Calculations on LiCuO in Cmcm with rSCAN (remark: doubtful: it includes the strain energy of another functional's geometry) yield a formation energy of -1.16 eV per atom. Experimentally, LiCuO (I4/mmm) has a formation enthalpy of -391.9 kJ/mol, or -1.354 eV/atom (powder, 298 K, oxide melt drop solution calorimetry).
With PBE+D3, we obtain for trigonal Al4TeSeS2 in P3m1 an electron effective mass m* of 0.69 m_0.
With MACE-MPA-0 (machine-learned potential), we obtain for cubic Mg4TiSnO8 in F-43m a formation energy of -2.69 eV per atom.
Calculations on WZ InP with PBE yield a unit cell dimension a of 4.206 Å, a cell length c of 6.902 Å, a theoretical density of 4.578 g cm⁻³ and an avg. NN distance rNN of 2.578 Å. When InP (P63mc) is measured, a = 4.142, c = 6.801 Å (nanostructure, X-ray diffraction). When InP (zincblende, F-43m) is measured, the density is 4.783 g/cm³.
Calculations on monoclinic Mg3Al2N4 in C2/c ((010) biaxial strain, ε = -0.75%) with HSE06@PBE yield a theoretical Eg^dir of 4.101 eV.
Calculations on monoclinic BaPI in Cc (+2.4% biaxial (010) strain at constant perpendicular cell length) with PW91 (remark: doubtful: the gap is so narrow that the bands may be crossed or inverted) yield a theoretical Eg^dir of 0.177 eV.
Calculations on rhombohedral InGaSeTe in R3m with r2SCAN+D3(BJ) yield a formation energy of -0.48 eV per atom.
With PBE, we obtain for tetragonal AgInCr2O8 in I-4 ((001) biaxial strain, ε = +1.6%) (remark: doubtful) a mean atomic volume of 12.0 Å³/atom.
With optB88-vdW, we obtain for rhombohedral LiInNCl in R3m a theoretical E_gap of 0.98 eV.
Calculations on Cd2Zn3S5 in R3m (-3% biaxial strain in the (11-20) plane) with Stillinger-Weber (force field) yield an elastic strain energy of 19.60 meV atom⁻¹ and a ⟨σ∥⟩ (tension positive) of -5.016 GPa.
With MACE-MPA-0 (machine-learned potential), we obtain for orthorhombic CrCTe in Pmn2_1 ((010) biaxial strain, ε = +2%) a mean atomic volume of 15.4 Å³/atom.
With PBE, we obtain for HfZr2CN2 in Imm2 (+3.6% shear strain between [001] and [100]) an avg. NN distance rNN of 2.259 Å, a shortest Hf–neighbor distance in the first coordination shell of 2.245 Å and a longest center-to-vertex distance in the Hf coordination polyhedron of 2.361 Å.